First-principles data

Q: What does DFT-r2SCAN give for silver metaborate in I4̄2d, no. 122?
A: The lattice parameter along the a axis is 4.671 Å, the lattice parameter c is 6.761 Å, the calculated density is 6.785 g/cc and the average nearest-neighbour interatomic distance is 1.725 Å.

Q: What does AM05 give for Zr₃PdAu₅Al₃ in Imm2, no. 44 (remark: doubtful: it includes the strain energy of another functional's geometry)?
A: The ZrAu₂Al–ZrPd₂Al mixing energy (Fm3̄m endmembers as reference) is -10.68 meV per atom.

Q: What does HSE06+D3(BJ) give for Zr2Sn3S10 in P-3m1?
A: The calculated lowest direct bandgap is 2.243 eV, the G_Hill is 29.41 GPa, the E_VRH is 72.23 GPa, the C11 is 148.8 GPa, the C12 is 35.17 GPa and the C13 is 13.84 GPa.

Q: What does DFT-HSE06 give for chalcopyrite silver gallium telluride (uniaxially strained by -0.75% along [110])?
A: The lowest q = 0 optical phonon frequency ν_opt (minus sign if imaginary) is 33.13 cm^-1.

Q: What does rSCAN give for MgCu₂GeSe₄ in I4̄2m, no. 121 (remark: doubtful: it includes the strain energy of another functional's geometry)?
A: The formation energy per atom is -0.6 eV per atom.

Task: estimate the PET-OMat-S+D3(BJ) (machine-learned potential) result for antiperovskite Ca3SnO in Pm-3m (+2.25% biaxial strain in the (110) plane).
Answer: lowest q = 0 optical phonon frequency ν_opt (minus sign if imaginary) 100.3 cm^-1

Q: What does DFT-PBEsol give for Ag₂In in C2/m, no. 12 (using the Mg₂In cell parameters)?
A: The average nearest-neighbour interatomic distance is 3.004 Å and the avg. NN distance at the Ag site (12 neighbors) is 3.157 Å.

Q: What does DFT-PBEsol give for Al₂Tl₂SSe₃ in P3m1, no. 156?
A: The volume per atom is 22 Å^3/atom.

Q: What does DFT-HSE06 give for HgSnS₂ in R3̄m, no. 166?
A: The DOS within ~0.2 eV of EF is 0.076 states/eV per atom.

Q: What does r2SCAN+rVV10 give for PbSb2S4 in R-3m?
A: The formation energy per atom is -0.4 eV per atom.

Q: What does DFT-r2SCAN give for Ta₆SeS in Pm3̄, no. 200?
A: The formation energy per atom is 0.0 eV per atom.

Task: estimate the AM05 result for TiHfSb in I4mm.
Answer: DOS within ~0.2 eV of EF 1.029 states/eV per atom, Fermi-surface average of vF 2.329 10⁵ m/s, Drude ħω_p (rms average over x, y and z) 3.037 eV, in-plane Drude plasma frequency 2.619 eV, c-axis unscreened plasma energy 3.734 eV and mean ρ0 × λ over crystal directions 14.37 10⁻¹⁶ Ω m²

Q: What does HISS give for cadmium sulfide in P3₁21, no. 152 (remark: doubtful: this method may have relaxed the cell to another structure than the given one)?
A: The volume per atom is 22 Å^3/atom.
As measured, CdS (F-43m) has a volume of 24.81 Å³/atom (diffraction).

Task: estimate the DFT-r2SCAN result for Ru₄NiPdAl₄ in Amm2, no. 38 (remark: doubtful: the cell and its end members may not have kept one structure).
Answer: Ru₂NiAl₂–Ru₂PdAl₂ mixing energy (I4mm endmembers as reference) 20.98 meV per atom

Q: What does DFT (LDA) give for InHCl in I4/mmm, no. 139?
A: The formation energy per atom is -0.6 eV per atom.

Task: estimate the DFT-r2SCAN result for hafnium indium carbide in R3m, no. 160.
Answer: ρλ perpendicular to the c-axis 16.15 10⁻¹⁶ Ω m² and product of resistivity and electron mean free path along the c direction 180.7 10⁻¹⁶ Ω m²

Task: estimate the r2SCAN+D3(BJ) result for GaAl₃B₂Sb₆ in P3m1, no. 156.
Answer: formation energy per atom 0.1 eV per atom

Task: estimate the DFT-r2SCAN result for MgLa₄Cu in P4/mmm, no. 123.
Answer: Drude ħω_p (rms average over x, y and z) 3.575 eV, in-plane Drude plasma frequency 3.916 eV, c-axis unscreened plasma energy 2.770 eV, mean ρ0 × λ over crystal directions 14.41 10⁻¹⁶ Ω m², ρλ perpendicular to the c-axis 12.64 10⁻¹⁶ Ω m² and product of resistivity and electron mean free path along the c direction 20.01 10⁻¹⁶ Ω m²

Task: estimate the DFT-r2SCAN result for Au4AgIn in C2/m.
Answer: calculated band gap Eg 0.0 eV

Q: What does DFT-r2SCAN give for BaNi₃ in R3̄m, no. 166 (uniaxially strained by -2% along [0001])?
A: The DOS within ~0.2 eV of EF is 0.794 states/eV per atom, the Fermi-surface average of vF is 3.192 10⁵ m/s, the E_strain is 3.077 meV per atom and the longitudinal stress in uniaxial tension (+) or compression (−) is -2.599 GPa.

Q: What does r2SCAN+rVV10 give for MoTlOCl4 in C2?
A: The volume per atom is 24 Å^3/atom.

Task: estimate the DFT-HSE06 result for TaNb₂Cr₂Mo in Cmmm, no. 65 ((010) plane strained biaxially by -2.4%).
Answer: DOS within ~0.2 eV of EF 0.567 states/eV per atom, E_strain 26.14 meV per atom and half-trace of the in-plane stress tensor (compression negative) -11.80 GPa

Task: estimate the PET-OMAD-S (machine-learned potential) result for B19 VPt in Pmma, no. 51.
Answer: lowest q = 0 optical phonon frequency ν_opt (minus sign if imaginary) 97.13 cm^-1

Q: What does DFT (LDA) give for MnGa4 in Im-3m (at 2 GPa)?
A: The magnetic moment per atom is 0.0 μB per atom.

Task: estimate the r2SCAN+D3(BJ) result for SbP3O4F4 in P1 (on the lattice of SbAs3O4F4).
Answer: calculated lowest direct bandgap 3.856 eV

Q: What does DFT-PBEsol give for In₂Ga₃AlAs₆ in P4̄m2, no. 115?
A: The lowest q = 0 optical phonon frequency ν_opt (minus sign if imaginary) is 42.65 cm^-1, the average lattice thermal conductivity at room temperature is 14.49 W/m·K, the lattice contribution to the thermal conductivity normal to the c axis at room temperature is 16.61 W/m·K, the phonon thermal conductivity along the c-axis at room temperature is 10.25 W/m·K and the mean κ_lat of the monoisotopic crystal at room temperature is 14.57 W/m·K.

Task: estimate the DFT-HSE06 result for Nb4W in P-1.
Answer: calculated band gap Eg 0.0 eV

Q: What does PBEsol+SOC give for Ti6Ga2C in P4/mmm?
A: The calculated band gap Eg is 0.0 eV.

Task: estimate the r2SCAN+D4 result for LiGaSeS in I2₁2₁2₁, no. 24.
Answer: average high-frequency dielectric constant 4.989 and long-wavelength index of refraction (isotropic average) 2.234

Task: estimate the rev-vdW-DF2 result for Ge2SnSSe2 in I4mm.
Answer: calculated band gap Eg 0.3 eV

Q: What does SevenNet-l3i5+D3(BJ) (machine-learned potential) give for Rb₂KNbO₄ in I4̄2m, no. 121?
A: The lowest q = 0 optical phonon frequency ν_opt (minus sign if imaginary) is 54.68 cm^-1.

Task: estimate the PET-MAD-S 1.6 (machine-learned potential) result for Ga₃AlN₃As in Pm, no. 6 (using the In₃AlN₃As cell parameters).
Answer: lowest q = 0 optical phonon frequency ν_opt (minus sign if imaginary) 92.89 cm^-1